First-principles data

DD-RSH-CAM with spin-orbit coupling predicts that wurtzite AlAs (space group P63mc) has a calculated energy band gap of 2.4 eV. Experimentally, AlAs (phase not stated) has a band gap of 2.23 eV (indirect, Gamma-X). r²SCAN predicts that CsNa4Li (space group I4/mcm) has a net magnetization of 0.0 μB per atom. HSE06 predicts that tetragonal InNaTe2 (space group I-42d, No. 122) has a calculated energy band gap of 2.1 eV. r²SCAN+U gives LiCrMo2O8 (space group P2) (element: Li) a binding energy averaged over all Li atoms in the crystal of 4.73 eV atom⁻¹, a V_avg for 100% Li extraction of 4.73 V, a volume expansion on Li insertion, relative to the empty host of -10.2 %, an energy of the fully Li-extracted structure relative to competing phases of 81 meV per atom and a V_avg for complete Li removal of 4.73 V. r²SCAN gives tetragonal HgPd6Zn (space group P4/mmm, No. 123) a net magnetization of 0.0 μB per atom. r²SCAN predicts that hexagonal MnNiY (space group P63/mmc, No. 194) has a cell volume per atom of 19 Å³/atom. r²SCAN+rVV10 gives triclinic Cs4FeS5 (space group P-1, No. 2) a largest local moment of 3.26 Bohr magnetons, a net magnetization of 0.00 T and an energy advantage of parallel spin alignment over the best alternative arrangement of -484.3 meV per magnetic atom. r²SCAN+rVV10 gives monoclinic S10Sn2Te2Zr5 (space group Pm, No. 6) (treated as non-magnetic) a cell volume per atom of 25 Å³/atom. r²SCAN+U+rVV10 predicts that triclinic BrFeI4In (space group P1, No. 1) has a net magnetization of 0.0 μB per atom. r²SCAN gives orthorhombic Ba2Bi2Zn (space group Ibam, No. 72) a theoretical density of 6.62 g/cm^3, a signed distance to the hull of all other phases (positive above) of -49 meV per atom and an atomisation energy per atom of 2.96 eV atom⁻¹. r²SCAN gives orthorhombic GeNiYb (space group Pnma, No. 62) a theoretical density of 9.81 g/cm^3, a signed distance to the hull of all other phases (positive above) of -35 meV per atom, an atomisation energy per atom of 4.22 eV atom⁻¹ and a density of states at the Fermi level of 1.08 per eV per atom. optB86b-vdW predicts that CaCO3 (space group P6322) has a cell volume per atom of 12 Å³/atom. As measured, CaCO3 (R-3c) has a volume of 12.20 Å³/atom (diffraction). HSE06 predicts that triclinic LiB3O5 (lithium triborate) (space group P1, No. 1) has a calculated minimum direct energy gap of 8.63 eV, a theoretical density of 2.73 g/cm^3 and a signed distance to the hull of all other phases (positive above) of 82 meV per atom. When LiB3O5 (Pna21) is measured, the band gap is 7.78 eV (298 K, direct) and the density is 2.47 g/cm³ (298 K). r²SCAN+rVV10 gives monoclinic CsF7PaRb (space group P2/c, No. 13) a cell volume per atom of 21 Å³/atom. r²SCAN predicts that hexagonal BrLi10N3 (space group P-6m2, No. 187) has a theoretical density of 1.76 g/cm^3, a signed distance to the hull of all other phases (positive above) of -4 meV per atom and an atomisation energy per atom of 2.89 eV atom⁻¹. r²SCAN predicts that cubic B2O3 (boron oxide) (space group I213, No. 199) has a cell volume per atom of 44 Å³/atom. In experiments on B2O3 (P3121), the volume is 9.05 Å³/atom (diffraction).